r²SCAN+D3(BJ) gives 2H-WSe<sub>2</sub> in #194 (-1.5% uniaxial strain along [11-20]) a V/N of 20.3 Å³ per atom. In experiments on unstrained WSe2 (P63/mmc), the volume is 20.15 Å³/atom (diffraction).